Computed values

formula & symmetry & case & method & remark & result & experimental value \\
\hline
AsAlN2 & P3m1 & - & r²SCAN & - & calculated bandgap 0.00 eV & - \\
Ga$_{5}$AlN$_{6}$ & P3m1 & under biaxial strain of +1.2% in the (0001) plane & r²SCAN & - & calculated direct gap E$_{g}$,dir 2.680 eV & - \\
Na$_{2}$LiF$_{3}$ & P$\bar{3}$m1 & under biaxial strain of +1% in the (0001) plane & RPBE & - & E$_{strain}$ 0.632 meV atom⁻¹; direction-averaged in-plane stress σ$_{ip}$ (positive for tension) 0.878 GPa & - \\
BaSnZr2O6 & I-42m & - & PBEsol & doubtful & hole conductivity effective mass (directional harmonic mean) 1.104 m_0 & - \\
HfZr3O8 & Amm2 & -3% biaxial strain in the (001) plane & r²SCAN & - & E$_{strain}$ 40.00 meV atom⁻¹; direction-averaged in-plane stress σ$_{ip}$ (positive for tension) -19.41 GPa & - \\
PbZnS$_{2}$ & Cm & under biaxial strain of -1.5% in the (010) plane & PBEsol & - & d$_{max}$ from Zn to its first coordination shell 2.268 Å; out-of-plane strain normal to (010) 0.588 % & - \\
YScAlN3 & C2/m & - & r²SCAN & - & cell volume per atom 11.7 A^3/atom & - \\
In2AsP & P-4m2 & - & PET-OMAD-S (machine-learned potential) & - & cell volume per atom 26.8 A^3/atom & - \\
GaS & - & sheet & r2SCAN+SOC & - & mean 2D Young's modulus 89.32 N/m & - \\
Zr$_{5}$CN$_{4}$ & C2/m & - & PBE & - & DOS within ~0.2 eV of E$_{F}$ 0.304 states/eV per atom & - \\
CSi$_{9}$ & R3m & - & GFN1-xTB (tight binding) & doubtful: the gap is so narrow that the bands may be crossed or inverted & calculated direct gap E$_{g}$,dir 0.135 eV & - \\
CoCu3 & P4/mmm & - & PBE & - & calculated bandgap 0.00 eV & - \\
V$_{2}$W$_{3}$C$_{2}$N$_{3}$ & Pm & constrained to the Nb$_{2}$W$_{3}$C$_{2}$N$_{3}$ lattice & LDA & - & DOS within ~0.2 eV of E$_{F}$ 0.223 states/eV per atom & - \\
Hf$_{3}$Si$_{3}$N$_{8}$ & R3 & - & PET-OMAD-S (machine-learned potential) & - & cell volume per atom 11.6 A^3/atom & - \\
InGaAlAs$_{3}$ & Imm2 & - & HSE06@PBE & - & calculated bandgap 0.95 eV & - \\
double perovskite Cs$_{2}$CuBiCl$_{6}$ & - & under an applied pressure of 4 GPa & PBE+D3 & - & lowest zone-center optical phonon frequency (negative if imaginary) 49.58 cm-1 & - \\
6H-silicon carbide & P6$_{3}$mc & initial space group P63mc & GFN1-xTB (tight binding) & - & cell volume per atom 11.3 A^3/atom & volume 10.36 Å³/atom (6-layer polytype, diffraction) \\
theta-tantalum mononitride & - & - & PBE & without LO-TO splitting & ω$_{max}$(Γ) 528 cm-1 & - \\
CoBi & P6$_{3}$/mmc & - & PET-OMat-S (machine-learned potential) & - & modulus of rigidity (Hill average) 44.89 GPa; Young's modulus (Voigt–Reuss–Hill average) 115.1 GPa; elastic modulus C$_{11}$ 128.7 GPa; elastic modulus C$_{12}$ 54.16 GPa; elastic modulus C$_{13}$ 72.08 GPa; elastic modulus C$_{33}$ 143.7 GPa & - \\
ScGa$_{2}$AlO$_{6}$ & R3 & - & PBE & doubtful & hole conductivity effective mass (directional harmonic mean) 2.157 m_0 & - \\
molybdenum ditelluride (MoTe$_{2}$) & - & ultrathin sheet, uniaxial strain ε$_{yy}$ = +1.6%, y in-plane and ⊥ shortest lattice vector & LDA & - & electron affinity χ 4.02 eV & - \\
ordered In$_{0.5}$Al$_{0.5}$P & P3m1 & (11$\bar{2}$0) in-plane biaxial strain of +2%, no out-of-plane cell relaxation & GW (G0W0@PBE) & - & calculated bandgap 1.98 eV & In0.5Al0.5P (zincblende random alloy, F-43m): smallest direct gap 2.6 eV (film, low-temperature optical absorption) \\
Ta$_{2}$HfSnS$_{4}$ & P$\bar{6}$m2 & - & PBEsol & - & formation energy per atom -0.90 eV/atom & - \\
elemental silver (Ag) & P6/mmm & - & GFN1-xTB (tight binding) & - & cell volume per atom 19.4 A^3/atom & Ag (Fm-3m): volume 17.06 Å³/atom (diffraction) \\
TiNiSi & F-43m & - & PBEsol & without LO-TO splitting & ω$_{max}$(Γ) 343 cm-1 & - \\
TiMoN & I-4m2 & - & PBE & doubtful: it includes the strain energy of another functional's geometry & relative energy vs. Imma ordering 11.67 meV atom⁻¹ & - \\
antifluorite Li2Te & Fm-3m & -4.5% uniaxial strain along [001], other dimensions held & GW (G0W0@PBE) & - & calculated direct gap E$_{g}$,dir 4.778 eV & - \\
InAlS$_{3}$ & R32 & - & PBE & - & formation energy per atom -0.74 eV/atom & - \\
AlB$_{4}$P$_{5}$ & Cm & - & PET-OMAD-S (machine-learned potential) & doubtful: the cell isn't fully relaxed & bulk modulus B$_{0}$ 140 GPa & - \\
GeMgO$_{6}$Ti$_{2}$ & No. 146 & - & HSE06 & - & calculated direct gap E$_{g}$,dir 2.954 eV & - \\
sodium bisulphate (NaHSO$_{4}$) & P2$_{1}$/c & - & r²SCAN & - & effective mass of electrons 0.55 m_0 & - \\
ScGa3Al2N6 & Cm & - & PET-OMAD-S (machine-learned potential) & - & cell volume per atom 11.5 A^3/atom & - \\